L12 Fe₃Ni (constrained to the Fe₃Pt lattice) was studied in LDA (remark: doubtful), where its DOS near E_F (about ±0.2 eV) equals 1.642 states/eV per atom and its spin polarisation of the electronic states near the Fermi level equals 23.44 %. Pb4HgS4Se (space group Cm) was studied in PBEsol, where its computed band gap E_g equals 0.42 eV. Within PBE, Li6SbBi (space group R-3m) (+1% biaxial strain in the (0001) plane) is found to have a direction-averaged hole mass m_h (harmonic mean) of 0.206 m_0, a strain energy of 1.033 meV/atom and a mean in-plane stress σ_∥ (positive = tensile) of 0.873 GPa. An atomically thin sheet of vanadium(III) oxychloride (+2.4% equibiaxial in-plane strain) was studied in LDA, where its magnetic moment per atom equals 0.66 μB per atom. ordered GeS₀.₂₅Se₀.₇₅ (space group #6) was studied in vdW-DF-cx, where its cell volume per atom equals 22.5 Å³ per atom. LiMg (space group #187) (+1.5% (10-10) biaxial strain) was studied in PBEsol, where its cell volume per atom equals 21.3 Å³ per atom. MgLa2O4 (space group I4/mmm) (+0.75% shear strain between [110] and [001]) was studied in r²SCAN+D4, where its effective mass of electrons equals 0.55 m_0. Within PBE, Cd4S3Se (space group P3m1) is found to have a lattice parameter along the a axis of 4.241 Å, a unit-cell edge length c of 13.83 Å, a mass density of 4.816 g/cm^3, a mean nearest-neighbour distance of 2.581 Å, a shortest bond length from S to its first coordination sphere of 2.567 Å and a distance from S to its farthest first-shell neighbor of 2.580 Å. ZrNiAl (space group #189) (-3% (0001) biaxial strain) was studied in PET-MAD-S 1.6 (machine-learned potential), where its cell volume per atom equals 15.9 Å³ per atom. A sheet of GeSb2Te4 (+0.5% uniaxial strain in its plane, at right angles to a shortest lattice vector) was studied in PET-OMAD-S (machine-learned potential), where its strain energy equals 0.088 meV/atom and its uniaxial membrane stress (negative in compression) equals 0.263 N/m. Within r²SCAN+rVV10, Cs₂PbSnI₆ (space group #123) is found to have an effective mass of electrons of 0.13 m_0. Within PBE+D3(BJ), TeSe₅ (space group #5) (+2.4% (001) biaxial strain) is found to have a computed band gap E_g of 0.38 eV. GaAl2As3 (space group P3m1) was studied in PBEsol (remark: doubtful), where its ε_s equals 13.0. Within r2SCAN, Pt₄C (space group #221) (constrained to the Ir₄C lattice) is found to have a N(E_F) of 0.884 states/eV per atom. Experimentally, unstrained C (Fd-3m) has a volume of 5.67 Å³/atom (313 K, diffraction). carbon (space group #227) (-1.5% (001) biaxial strain) was studied in GFN1-xTB (tight binding), where its cell volume per atom equals 5.4 Å³ per atom. As measured, unstrained CoNb3S6 (P6322) has a density of 5.14 g/cm³ (X-ray). As measured, unstrained CoNb3S6 (P6322) has a = 5.76, c = 11.86 Å (single crystal, single-crystal X-ray diffraction). CoNb₃S₆ (space group #182) (-1.5% (0001) biaxial strain) was studied in PBEsol, where its lattice parameter along the a axis equals 5.597 Å, its unit-cell edge length c equals 11.52 Å, its mass density equals 5.630 g/cm^3, its mean nearest-neighbour distance equals 2.317 Å, its shortest bond length from S to its first coordination sphere equals 2.266 Å and its distance from S to its farthest first-shell neighbor equals 2.475 Å. Within PBEsol0, LaBiGa₂O₆ (space group #164) is found to have a computed band gap E_g of 4.01 eV. K₃BaSe₂Cl (space group #123) was studied in PBEsol (remark: doubtful), where its relative permittivity ε_r (electronic contribution, averaged over directions) equals 3.754 and its direction-averaged n(0) equals 1.938. Within MACE-MPA-0 (machine-learned potential), CoPdGe (space group P3m1) is found to have a Hill-averaged shear modulus G_H of 34.02 GPa, a VRH Young's modulus of 93.89 GPa, an elastic stiffness constant C11 of 156.6 GPa, an elastic stiffness constant C12 of 106.1 GPa, an elastic stiffness constant C13 of 105.9 GPa and an elastic stiffness constant C33 of 252.5 GPa. NiAs-type titanium monoantimonide (initial space group P63/mmc) was studied in SCAN, where its DOS near E_F (about ±0.2 eV) equals 0.826 states/eV per atom and its mean Fermi speed equals 2.670 10⁵ m/s. ScB₃N₄ (space group #25) was studied in LDA, where its cell volume per atom equals 9.9 Å³ per atom. Within LDA, a sheet of TiS2 (remark: doubtful) is found to have an electron work function of 5.93 eV. Within rVV10, FeOCl (space group P2/c) (-1.5% uniaxial strain along [100]) is found to have a maximum local spin moment of 3.336 μ_B, a strain energy of 1.113 meV/atom and a σ_uniaxial (tensile > 0) of -1.490 GPa. Within SevenNet-0 (machine-learned potential), antiperovskite Sc₃BPb ([110]–[001] shear strain: +1.5%) is found to have a strain energy of 0.167 meV/atom and a shear stress of 0.173 GPa.